1. Y3GaO6 in Cmc21: hybrid DFT (HSE06) heat of formation -3.30 eV per atom
2. Hf(SO4)(SeO3) in #31: DFT (r2SCAN) heat of formation -1.92 eV per atom
3. SmCu2O4 in #15: DFT-PBE heat of formation -1.62 eV per atom
4. NiRhOF7 in #12: r2SCAN+U heat of formation -1.63 eV per atom
5. Ag2B4O7 in #5: r2SCAN+rVV10 heat of formation -2.01 eV per atom
6. NiSnO3 (nickel(II) stannate) in #148: r2SCAN+U heat of formation -1.62 eV per atom
7. Heusler Fe2CrAl: DFT (r2SCAN) heat of formation 0.01 eV per atom
8. WRh6Pt2Zn in #123: DFT (r2SCAN) heat of formation -0.21 eV per atom
9. zinc-blende manganese monosulfide: hybrid DFT (HSE06) heat of formation -1.21 eV per atom [lab value: formation enthalpy -47.6 kcal/mol (β, sphalerite, 298 K)]
10. Rb2CaTa2O7 in #139: r2SCAN+rVV10 heat of formation -3.00 eV per atom
11. Li3BN2 in I-42d: DFT (r2SCAN) heat of formation -0.56 eV per atom [lab value: Li3BN2 (P42/mnm): formation enthalpy -0.9233 eV/atom (high-temperature oxide melt drop solution calorimetry)]
12. Eu2RhSi3 in #20: DFT (r2SCAN) heat of formation -0.73 eV per atom
13. Na2MgSiS4 in I-4: r2SCAN+rVV10 heat of formation -1.28 eV per atom
14. NaSrFeRhO6 in #146: r2SCAN+U heat of formation -1.66 eV per atom
15. Re3Se3SBr in #2: r2SCAN+rVV10 heat of formation -0.52 eV per atom
16. Y2C6Sb in #164: r2SCAN+rVV10 heat of formation -0.38 eV per atom